Computed values

compound; symmetry; system; method; remark; result; measured
Pr2NiTiO6 (praseodymium nickel titanium oxide); Fm-3m, no. 225; -; PBEsol; doubtful; magnetization M 0.60 Bohr magnetons per atom; -
Lu2ZnS4 (lutetium zinc sulfide); Fd-3m, no. 227; in the Lu2CdS4 lattice; HSE06@PBE; -; theoretical E_g (direct) 1.820 eV; unstrained Lu2ZnS4 (olivine type, Pnma): band gap = 3.7 eV
Na3BiSe3 (sodium bismuth selenide); P2_13, no. 198; P = 0.5 GPa; PET-OMat-S+D3(BJ) (machine-learned potential); -; mean atomic volume 23.7 A^3/atom; -
NaSn2As2 (sodium tin arsenide); R-3m, no. 166; -; r2SCAN; -; electronic density of states near the Fermi level (within about 0.2 eV) 0.288 states/eV per atom; -
AgIn4; P-6m2; -; SevenNet-l3i5 (machine-learned potential); without LO-TO splitting; maximum zone-center phonon frequency (no LO-TO splitting) 129 cm-1; -
Cl1 Li4 P1; R-3m, no. 166; -; PET-OMat-S (machine-learned potential); -; mean atomic volume 18.4 A^3/atom; -
MoRe2Se4 (molybdenum rhenium selenide); P1, no. 1; -; PBEsol; -; mean atomic volume 20.7 A^3/atom; -
Au3CuBi4; P2/m; -; LDA (VWN); -; theoretical band gap 0.00 eV; -
Br1 Cl1 Li2; P3m1, no. 156; -; revPBE+D3(BJ); -; mean atomic volume 21.5 A^3/atom; -
HfTiO4 (hafnium titanium oxide); Pmn2_1, no. 31; P = 5 GPa; PBE; -; "cell parameter a 3.102 Å; lattice parameter b 9.404 Å; c lattice constant 4.694 Å; calculated density 7.041 g/cm3; mean NN distance 1.989 Å; smallest first-neighbour distance of hafnium 2.057 Å"; HfTiO4 (Pbcn) at ambient pressure: density = 7.21 g/cm³
Mg4TiSnO8 (magnesium titanium tin oxide); F-43m, no. 216; under +3% shear between [110] and [001]; CHGNet 0.3.0 (machine-learned potential); -; "strain energy 1.682 meV per atom; τ 1.623 GPa"; -
RbCuAlN2 (rubidium copper aluminum nitride); P-4m2, no. 115; -; PBE; -; magnetization M 0.13 Bohr magnetons per atom; -
α-Si3N4; -; -2.4% equibiaxial strain in (10-10), other strain components zero; HSE06@PBE; -; theoretical E_g (direct) 6.045 eV; unstrained Si3N4 (P31c): optical gap = 5.6 eV (powder, diffuse reflectance edge)
Rb3TaNb2O9; Cm; -; PBEsol; -; "calculated density 6.389 g/cm3; mean NN distance 2.087 Å; cell parameter a 5.736 Å; lattice parameter b 5.726 Å; c lattice constant 12.14 Å; conventional unit cell angle β 90.12 degrees"; -
Ta2W intermetallic; Fmmm, no. 69; uniaxially strained by +0.75% along [100]; PBEsol; -; "d_max from W to its first coordination shell 2.816 Å; mean transverse normal strain -0.263 %"; -
WIrO6 (tungsten iridium oxide); P4/mmm, no. 123; uniaxially strained by +1.2% along [001]; PET-OMat-S (machine-learned potential); -; mean atomic volume 14.1 A^3/atom; -
nickeline (NiAs); P63/mmc; -; revPBE; -; "electronic density of states near the Fermi level (within about 0.2 eV) 0.621 states/eV per atom; average v_F 5.155 10⁵ m/s"; -
WMoC (tungsten molybdenum carbide); P3m1, no. 156; uniaxially strained by -4.5% along [1-100], zero transverse strain; MS2; -; theoretical band gap 0.00 eV; -
Br1 N1 Zn2; Pnma, no. 62; -; PBE; -; "cell parameter a 6.276 Å; lattice parameter b 6.171 Å; c lattice constant 7.775 Å; calculated density 4.956 g/cm3; mean NN distance 2.084 Å; smallest first-neighbour distance of nitrogen 1.889 Å"; -
Cs2PtF6 (cesium platinum fluoride); P-3m1, no. 164; -; RPBE; doubtful: it includes the strain energy of another functional's geometry; heat of formation -2.15 eV per atom; -
Ba2TiMoO6 (barium titanium molybdenum oxide); P4/mmm, no. 123; -; LAK; -; electronic density of states near the Fermi level (within about 0.2 eV) 0.258 states/eV per atom; -
Pt1 S2 Se2 Sn1; C2/m, no. 12; -; revTPSS; -; theoretical band gap 0.46 eV; -
Al1 B7 N8; Amm2, no. 38; -; PBE+D3(BJ); doubtful; orientationally averaged effective hole mass (harmonic average) 1.130 m₀; -
Lu3Pt2PdBi3 intermetallic; Imm2, no. 44; -; PBE; -; heat of formation -0.91 eV per atom; -
Ge4 S1 Se3; P2_1, no. 4; uniaxially strained by +2.4% along [010]; rev-vdW-DF2; -; "strain energy 0.760 meV per atom; applied uniaxial stress (σ > 0 for tension) 0.519 GPa"; -
SbO2; P42/mnm; -; SCAN; doubtful: it includes the strain energy of another functional's geometry; heat of formation -1.28 eV per atom; SbO2 (Pna21): formation enthalpy = -453.6 kJ/mol (298 K, Kubaschewski thermochemical tables)
TiTaSi2 (titanium tantalum silicide); Pm, no. 6; P = 5 GPa; PBEsol; -; theoretical band gap 0.00 eV; -
Ge8 S1 Se7; Pm, no. 6; -; LAK; -; orientationally averaged effective hole mass (harmonic average) 0.372 m₀; -
PbCdS2 (lead cadmium sulfide); P3m1, no. 156; -; rev-vdW-DF2; -; heat of formation -0.57 eV per atom; -
C1 Si1 Sn1 Ti1; Pmm2, no. 25; -; PBEsol; -; "calculated density 5.045 g/cm3; mean NN distance 2.133 Å; cell parameter a 3.023 Å; lattice parameter b 3.153 Å; c lattice constant 7.136 Å; average nearest-neighbor distance at the 2-coordinate Ti site 2.670 Å"; -
HfSnS4 (hafnium tin sulfide); P3m1, no. 156; biaxial ε_∥ = +2%, (0001) plane; PBE0; -; theoretical E_g (direct) 3.295 eV; -
HfZrO4 (hafnium zirconium oxide); Pmmn, no. 59; uniaxially strained by +0.8% along [100]; PBEsol; -; theoretical E_g (direct) 4.143 eV; -